Simulation summary

At the RPBE level, a (001) slab of Ta3Pd2 (space group I4/mmm) shows an oxygen adsorption energy calculated with the RPBE functional of -0.12 eV. At the r2SCAN+rVV10 level, Zn2Ta2O7 (space group C2/m) shows a formation energy of -2.50 eV/atom. According to HSE06, LaCuOSe (space group P4/nmm) has a calculated minimum direct energy gap of 2.72 eV and a calculated band gap with SOC of 2.63 eV. Experimentally, it has a band gap of 2.8 eV (powder, diffuse reflectance absorption edge) and a band gap of 2.8 eV (ZrCuSiAs type). According to r²SCAN, a neutral Zn vacancy (V_{Zn}) in Zn2GeSiP4 (space group I-4) has a change in net magnetic moment per vacancy of 0.00 Bohr magnetons. At the r2SCAN+U+rVV10 level, CuNi3O4 (space group Cmmm) shows a formation energy of -1.09 eV/atom. According to r2SCAN+rVV10, Ga2GeO5 (space group P-1) has a rigidity modulus of 87 GPa and a Young's modulus of 221 GPa. According to r²SCAN, Sc2Ir2O7 (space group Fd-3m) has an atomic volume of 10.9 A^3/atom. According to r2SCAN+rVV10, a (110) slab of CdInAlS4 (space group I-4) (remark: perhaps lowered by a distortion) has a surface energy per unit area of 0.65 J m⁻². According to r2SCAN+rVV10, CoNb3Se8 (space group P-6m2) (remark: the magnetic order is undecided) has a net magnetization of 0.00 Bohr magnetons per atom. According to r²SCAN, Si2BP (space group I2_12_12_1) has an atomic volume of 15.4 A^3/atom. At the r2SCAN+rVV10 level, a (010) slab of RbCrV2O7 (space group P2/c) shows an IE (semilocal DFT) of 4.12 eV and an electron affinity at the semilocal level of 2.81 eV. At the HSE06 level, ScV3O9 (space group P2_1/m) shows a net magnetization of 0.00 Bohr magnetons per atom. According to RPBE, a (10-11) slab of LiLaSb (space group P6_3/mmc) has a carbon adsorption energy calculated with the RPBE functional of 1.35 eV. At the r2SCAN0 level, Ba16O15F (space group Im-3m) shows a density of 6.07 g/cm3 and a formation energy ΔEcp relative to the most competing phases of 18 meV per atom. At the r²SCAN level, Ta4NiAl (space group P4/mcc) shows an average vacancy-set energy of 2.93 eV. At the r²SCAN level, Fe4Co (space group C2/m) (elements: metals) shows an energy cost of the most favourable interchange of two atoms of different species of 0.01 eV. At the r2SCAN+rVV10, at 300 K with vibrations level, BiInTe2 (space group R-3m) shows a r2SCAN volume at 300 K including vibrational effects of 33.44 A^3/atom. According to r²SCAN, ZrAl2Si (space group I4/mmm) has an atomic volume of 16.7 A^3/atom. According to DD-r2SCANH, Ti8O13 (space group R-3) has a DD-r2SCANH minimum direct gap minus fundamental gap of 0.12 eV. According to r²SCAN, a (131) slab of Hf5ZrC5 (space group Cm) has a surface energy per unit area of 1.97 J m⁻². At the r²SCAN level, Ca2Pd10H (space group Cmm2) shows an atomic volume of 16.9 A^3/atom. At the r²SCAN level, HoCuGe (space group P6_3mc) shows a density of 9.05 g/cm3, a formation energy ΔEcp relative to the most competing phases of -60 meV per atom and a total density of states (TDOS) at EF of 0.13 per eV per atom. According to r²SCAN, CuGaSnSe4 (space group I-4) has an atomic volume of 25.1 A^3/atom. According to r2SCAN+rVV10, a (10-14) slab of Sn5Te4Se (space group R-3m) has a surface energy per unit area of 0.37 J m⁻². According to r²SCAN, a (310) slab of Ti4Sb3 (space group I-43d) has a surface energy per unit area of 1.13 J m⁻². At the r²SCAN level, Au2SiO3 (space group P2_12_12_1) shows a splitting between the lowest and next conduction bands at the conduction band minimum of 0.00 eV, a minimum VB1–VB2 splitting over states near the VBM of 0.00 eV, a mh* along the lightest direction of 0.80 m0, a highest hole effective mass in any crystal direction of 3.27 m0, a depth of the highest opposite-spin valence state below the valence band maximum of 0.00 eV and a separation ΔE between the top valence band and the next lower band at the hole band edge of 0.18 eV. According to r²SCAN, the (101) surface of Y2Ir2Ge (space group C2/c) has a surface energy per unit area of 1.33 J m⁻². According to the study of adsorption in HSE06 (starting from r2SCAN's structures), a (10-14) slab of Zr2CN (space group R-3m) has an O adsorption energy (HSE06) of 0.046 eV. At the r2SCAN+rVV10 level, CrSI (space group Pmmn) (remark: the magnetic order is undecided) shows a net magnetization of 1.00 Bohr magnetons per atom. At the DD-RSH-CAM with spin-orbit coupling level, SrI2 (space group Pbca) shows a calculated energy band gap of 5.73 eV. According to r²SCAN, Sc2HfS4 (space group Cmmm) has a Wulff shape elongation of 1, a flatness of the minimum-surface-energy crystal shape of 1, a fraction of the Wulff shape covered by the predominant {hkl} family of 64 %, a Wulff-averaged surface energy of 0.582 J m⁻², a formation energy at a particle size of 5 nm of -1.947 eV/atom and a Wulff shape sphericity Ψ of 0.82. According to r²SCAN, a (011) slab of CeMoN2 (space group Pnma) has a surface energy per unit area of 1.78 J m⁻².